We ran vdW-DF3-opt1 on CBrN (P4/nmm) (at 1 GPa) and found that its volume is 19.6 Å³ per atom.
When Sr2AgZn2Sb3 (P63/mmc) (at 0.5 GPa) is calculated with vdW-DF2, the volume is 31.0 Å³ per atom.
We ran r2SCAN meta-GGA on Ca2LaNaSe4 (Cmmm) and found that its volume is 27.3 Å³ per atom.
When Fe4ReV (F-43m) (under biaxial strain of -2% in the (001) plane) is calculated with r2SCAN meta-GGA (remark: doubtful), the volume is 12.1 Å³ per atom.
We ran MACE-MPA-0+D3(BJ) (machine-learned potential) on AsSe (P21/c) (uniaxially strained by +2% along [010]) and found that its volume is 27.3 Å³ per atom. When unstrained AsSe (P21/c) is measured, the volume is 26.68 Å³/atom (diffraction).
We ran r2SCAN meta-GGA on Al5TaTi6 (P2/m) and found that its volume is 16.3 Å³ per atom.
When WRuCu (I4mm) (-2% biaxial strain in the (110) plane) is calculated with r2SCAN meta-GGA, the volume is 13.4 Å³ per atom.
We ran r2SCAN+rVV10 on CoInPd2 (P4/mmm) and found that its volume is 15.2 Å³ per atom.
We ran r2SCAN meta-GGA on ordered SrAgP0.5Sb0.5 (P-6m2) and found that its volume is 26.1 Å³ per atom.
We ran SevenNet-0 (machine-learned potential) on Hf3CoNi2Si3 (P3m1) (+3% uniaxial strain along [0001]) and found that its volume is 16.4 Å³ per atom.
When C24H20Si (P-421c) is calculated with rVV10, the volume is 9.5 Å³ per atom. Experiment gives it a volume of 10.29 Å³/atom (293 K, diffraction).
We ran r2SCAN+SOC on La2Pt4Si3Ta (P-4m2) and found that its volume is 18.9 Å³ per atom.
When AuTa6Zn (P4/mmm) is calculated with PET-OMAD-S (machine-learned potential), the volume is 17.1 Å³ per atom.
We ran r2SCAN meta-GGA on Pd2PtW (I4/mmm) (under biaxial strain of +3% in the (001) plane) and found that its volume is 15.4 Å³ per atom.
When CoO3Pd (R3c) (R3 ordering, 100% unlike pairs) is calculated with DFT (PBEsol), the volume is 9.7 Å³ per atom.
When CrS (P63/mmc) is calculated with DFT (PBEsol) (remark: not the ground state), the volume is 13.4 Å³ per atom. Experiment gives CrS (P63/mmc) a volume of 14.81 Å³/atom (diffraction).
When B19 TiPd (Pmma) is calculated with r2SCAN meta-GGA, the volume is 15.4 Å³ per atom. Experimentally, TiPd (Pm-3m) has a volume of 16.08 Å³/atom (diffraction).
When Bi2FeO6Ti (R-3) is calculated with vdW-DF-C09, the volume is 12.1 Å³ per atom.
When Ag8Ta (I4/mmm) (at 2 GPa) is calculated with DFT (PBEsol), the volume is 16.6 Å³ per atom.
When AlCo7FeTa3 (P3m1) is calculated with HSE06 hybrid DFT, the volume is 13.3 Å³ per atom.
We ran DFT-LDA on wurtzite GaAs (P63mc) and found that its volume is 22.1 Å³ per atom. When GaAs (F-43m) is measured, the volume is 22.59 Å³/atom (diffraction).
We ran PET-OMAD-S+D3(BJ) (machine-learned potential) on C7H16F3NO3S (P-1) (at 0.5 GPa) and found that its volume is 9.0 Å³ per atom. When C7H16F3NO3S (P-1) at ambient pressure is measured, the volume is 10.01 Å³/atom (173 K, diffraction).
We ran HSE06 hybrid DFT on CrNb8 (I4/mmm) and found that its volume is 17.1 Å³ per atom.
When F6GeK2Mn (R-3) (under biaxial strain of +1% in the (0001) plane) is calculated with HSE06 hybrid DFT, the volume is 16.0 Å³ per atom.
When Al7Sb5As2 (R3m) is calculated with DFT (PBEsol), the volume is 27.5 Å³ per atom.
When La4Ge2SSe (Imma) (Imma order with 46% unlike pairs) is calculated with DFT (PBEsol), the volume is 27.9 Å³ per atom.
We ran DFT (PBEsol) on MoFeIrSi (R3m) and found that its volume is 13.0 Å³ per atom.
When CdLi4P2 (R-3m) is calculated with DFT (PBEsol), the volume is 18.7 Å³ per atom.
We ran r2SCAN meta-GGA on Ni3Te4 (R-3m) and found that its volume is 20.6 Å³ per atom.
We ran DFT (PBEsol) on Al2GaN6Sc3 (Cm) (uniaxially strained by -1.6% along [001]) and found that its volume is 11.9 Å³ per atom.
When CuRu3Ta8 (P4/mmm) is calculated with r2SCAN meta-GGA, the volume is 16.4 Å³ per atom.
We ran PBE+U on Fe2K2O7Si2 (P-31m) and found that its volume is 12.1 Å³ per atom.